First-principles data

Experimentally, HfO2 (P21/c) at ambient pressure has a volume of 11.53 Å³/atom (diffraction). When monoclinic HfO2 (at 6 GPa) is calculated with HSE06 hybrid DFT, the atomic volume is 11.0 Å^3/atom.
We ran HSE06 hybrid DFT on SnCu3 [P63/mmc, hexagonal] (-2% (0001) biaxial strain) (remark: doubtful) and found that its DOS within ~0.2 eV of E_F is 0.174 states/eV per atom and its strain energy is 6.584 meV atom⁻¹.
We ran N12 on AlRuMg [Pmmm, orthorhombic] and found that its net magnetization is 0.04 μB per atom.
In experiments on NiSi2 (Fm-3m), the formation enthalpy is -86.5 kJ/mol (298 K). We ran vdW-DF-C09 on CaF2-type NiSi2 and found that its formation energy per atom is -0.38 eV/atom.
In the lab, Al0.6Ga0.4N (alloy, wurtzite, P63mc) shows a band gap of 4.72 eV (film, 295 K, optical transmission). We ran mBJ on Al3Ga2N5 [Imm2, orthorhombic] (at 15 GPa) and found that its calculated lowest direct band-gap energy E_dir is 4.620 eV.
When IrGe2 [Pnnm, orthorhombic] is calculated with HSE12s (remark: without LO-TO splitting), the highest-frequency Γ mode without LO–TO splitting is 281 cm-1.
We ran MS1 on Li2NaS9 [Imm2, orthorhombic] (remark: doubtful: it includes the strain energy of another functional's geometry) and found that its formation energy per atom is -0.43 eV/atom.
When Ag2TiSb [P4/mmm, tetragonal] is calculated with PET-OMAD-S (machine-learned potential) (remark: without LO-TO splitting), the highest-frequency Γ mode without LO–TO splitting is 238 cm-1.
We ran DFT-LDA on AuPd2La [P4/mmm, tetragonal] and found that its DOS within ~0.2 eV of E_F is 0.233 states/eV per atom and its average band velocity magnitude at E_F is 5.559 10⁵ m/s.
As measured, unstrained NiSi (Pnma) has a volume of 12.10 Å³/atom (diffraction). We ran HSEsol on epsilon-FeSi-type NiSi (-2.4% axial strain in the [111] direction) and found that its atomic volume is 10.8 Å^3/atom.
We ran r2SCAN meta-GGA on AgTa2 [I4/mmm, tetragonal] and found that its atomic volume is 17.7 Å^3/atom.
We ran r2SCAN meta-GGA on Hg2Cd3MgS6 [P3m1, trigonal] (+1.6% strain along [11-20], no Poisson relaxation) and found that its strain energy is 1.662 meV atom⁻¹ and its tension-positive uniaxial stress is 1.307 GPa.
We ran SevenNet-l3i5 (machine-learned potential) on Ni2Ru3CoSc6 [I4mm, tetragonal] and found that its bulk modulus B_0 is 122 GPa.
We ran DFT (PBEsol) on Pb7SnSe8 [Fm-3m] (remark: without LO-TO splitting) and found that its highest-frequency Γ mode without LO–TO splitting is 146 cm-1.
When ZrTiO4Br4 [C2] is calculated with rVV10, the atomic volume is 22.4 Å^3/atom.
We ran SOGGA11 on MnMgC2O6 [R-3, rhombohedral] (-1.5% (10-10) biaxial strain) and found that its highest spin moment of any atom is 4.589 μ_B.
We ran r2SCAN+D3(BJ) on SnWS4 [P-6m2] and found that its formation energy per atom is -0.52 eV/atom.
We ran r2SCAN meta-GGA on GaCu3S4 [I-42m, tetragonal] and found that its ρ is 4.495 g/cm³, its average nearest-neighbor distance is 2.264 Å, its a is 5.217 Å, its c is 10.55 Å and its mean bond length between the Ga site and its 4 nearest neighbours is 2.289 Å.
When TiSeTe [P-3m1] is calculated with DFT-LDA, the DOS within ~0.2 eV of E_F is 0.464 states/eV per atom.
We ran WC on CuMoTi [P4/nmm, tetragonal] and found that its DOS within ~0.2 eV of E_F is 0.535 states/eV per atom.
When PtHfSi [P-62m, hexagonal] is calculated with MACE-MPA-0 (machine-learned potential), the formation energy per atom is -1.03 eV/atom.
We ran PET-OMAD-S (machine-learned potential) on AgHf [P4/nmm, tetragonal] and found that its atomic volume is 18.8 Å^3/atom.
When RuTiCN [Amm2] is calculated with DFT (PBEsol), the DOS within ~0.2 eV of E_F is 0.636 states/eV per atom.
When ScRh2PtB [P4/mmm] is calculated with optB88-vdW, the DOS within ~0.2 eV of E_F is 0.062 states/eV per atom.